Calculated properties

wurtzite CdO (101̄0), 12.4 Å thin film / DFT-r2SCAN (remark: doubtful: it includes the strain energy of another functional's geometry) / surface energy 0.97 J/m²; vs measured: CdO (Fm-3m): mean surface energy 0.5 J/m² (rough surface enthalpy from heat of dissolution of powder, heat of solution calorimetry)
In₂Ga₂PSb₃ [R3m, #160] / SevenNet-l3i5 (machine-learned potential) / bulk modulus 37 GPa
NbSe2 [P63/mmc] / optB86b-vdW (remark: doubtful) / density of states within about 0.4 eV of the Fermi level 0.715 states/eV per atom
NaS2 [I-42d] / DFT-PBE / volume 23.3 Å³ per atom; vs measured: volume 22.62 Å³/atom (diffraction)
2H-WSe₂ [P6₃/mmc, #194], neutral interstitial O atom, 24 atoms per supercell / DFT (LDA) / computed widest gap near the Fermi level 0.736 eV / computed gap between filled and empty levels 0.736 eV; vs measured: undoped WSe2 (P63/mmc): band gap 1.23 eV
PdSe₂ (palladium selenide) [Pa3̄, #205], As dopant on a Se site, 1 in every 16 substituted / optB88-vdW / density of states within about 0.4 eV of the Fermi level 0.552 states/eV per atom
CsLaS₂ (cesium lanthanum sulfide) [R3̄m, #166] / DFT-PBEsol / volume 31.5 Å³ per atom
In₃Al₂GaP₃As₃ [Cm, #8] / DFT-PBEsol / volume 24.0 Å³ per atom
PbCdSSe (112̄0) [R3m, #160], 6.1 Å thin film / DFT (LDA) / ionization energy 5.21 eV
VCoSi (vanadium cobalt silicide) [Pnma, #62], (1 0 0) surface plane, 8.8 Å thin film / MS2 (remark: doubtful: it includes the strain energy of another functional's geometry) / surface energy 3.44 J/m²
BiSbSeTe₂ [R3m, #160] / PBE+D3(BJ) (remark: without LO-TO splitting) / highest zone-center phonon 169 cm⁻¹
Ga₆TeSe₅ [Cm, #8] / GLLB-SC / computed smallest direct gap 1.558 eV
GaNO₄ (1 0 0) [I4̄, #82], 4.5 Å thin film / DFT-PBE (remark: doubtful: it includes the strain energy of another functional's geometry) / surface energy -0.46 J/m²
NbRu₂Al intermetallic [P4/mmm, #123], (1 1 0) surface plane, 4.4 Å thin film / AM05 (remark: doubtful: it includes the strain energy of another functional's geometry) / surface energy 2.46 J/m²
NbW₂MoSe₈ (niobium tungsten molybdenum selenide) [P6̄m2, #187], neutral Nb on the W site, 36 atoms per supercell, pure elements as reference / r²SCAN+D3(BJ) / formation energy -1.09 eV
CoNiBr₄ (cobalt nickel bromide) [C2/m, #12], sheet, 1-layer slab / DFT (LDA) / cleavage energy 0.23 J/m²
CuCd2ScS4 [I-42m] / PET-OMat-S+D3(BJ) (machine-learned potential) / formation energy -0.93 eV per atom
RuCoSi2 [P21] / DFT-PBEsol / magnetic moment 0.19 μB per atom
GaAlNAs [P3m1, #156], Sb dopant on an As site, 1 in every 9 substituted / DFT-PBEsol / density of states within about 0.4 eV of the Fermi level 0.177 states/eV per atom
MnCo₂Ni intermetallic [Pmm2, #25], neutral Ni on the Co site (next to 6 Co, 4 Mn and 2 Ni), 32 atoms per supercell / DFT-PBE / density of states within about 0.4 eV of the Fermi level 1.407 states/eV per atom / spin polarisation near the Fermi level 1.01 % / net spin moment of the cell 44.64 μB / largest spin moment on one atom 2.424 μB
L10 NiFe [P4/mmm, #123] / DFT-PBE / density of states within about 0.2 eV of the Fermi level 0.612 states/eV per atom / mean Fermi velocity 4.598 10⁵ m/s / spin polarisation near the Fermi level -33.22 % / largest spin moment on one atom 2.600 μB; vs measured: NiFe (alloy, Fm-3m): ordered moment 2.6 μB (for Fe, neutron diffuse scattering)
Ti₃NbN₄ (titanium niobium nitride) [R3̄m, #166], (112̄0) surface plane, 7.4 Å thin film / DFT (LDA) / computed band gap 0.00 eV
cubic perovskite RbMnF₃, neutral Rb monovacancy, 30 atoms per supercell / DFT-PBE / mean outward shift of the defect site's first shell of neighbours 0.042 Å / largest shift of a host atom 0.125 Å
Al₂SeS [R3m, #160] / PBE+D3(BJ) / lattice constant a 3.637 Å / lattice constant c 47.98 Å
GaAlO₃ (gallium aluminum oxide) [P2₁, #4], N dopant on an O site (next to 1 Al and 2 Ga), 16.7% N doping / DFT-PBEsol / computed widest gap near the Fermi level 2.509 eV / computed gap between filled and empty levels 0.643 eV; vs measured: GaAlO3 (alloy, R-3c): band gap 6.45 eV (film, XPS energy-loss onset)
h-WO₃ [P6/mmm, #191] / PBE+U / volume 15.4 Å³ per atom; vs measured: volume 14.99 Å³/atom (diffraction)
LiAg₂Ga intermetallic [Fm3̄m, #225], (1 1 0) surface plane, 9.0 Å thin film / DFT-PBEsol (remark: doubtful) / density of states within about 0.2 eV of the Fermi level 0.269 states/eV per atom
Ru₂CoCu intermetallic [Pmmm, #47] / DFT-PBEsol (remark: doubtful) / density of states within about 0.2 eV of the Fermi level 1.359 states/eV per atom / mean Fermi velocity 3.002 10⁵ m/s / shear modulus (Hill average) 122.1 GPa / Young's modulus (Hill average) 319.4 GPa / Poisson's ratio (Hill average) 0.308 / longitudinal speed of sound in a polycrystal 6.274 km/s
Sc₂Ni₂SnTe (scandium nickel tin telluride) [R3m, #160], neutral interstitial H atom, 24 atoms per supercell, pure elements as reference / MACE-MPA-0 (machine-learned potential) / formation energy 0.13 eV
Hf₂TiVO₈ (hafnium titanium vanadium oxide) [P1̄, #2] / DFT-PBEsol (remark: doubtful) / density of states within about 0.4 eV of the Fermi level 0.278 states/eV per atom / spin polarisation near the Fermi level 96.19 %
BeCd2SSe2 [Imm2], (010) surface, 18.4 Å film / SCAN (remark: doubtful: it includes the strain energy of another functional's geometry) / surface energy 0.43 J/m²
HfNbAlC [P-3m1] / DFT-PBEsol / density of states within about 0.4 eV of the Fermi level 0.348 states/eV per atom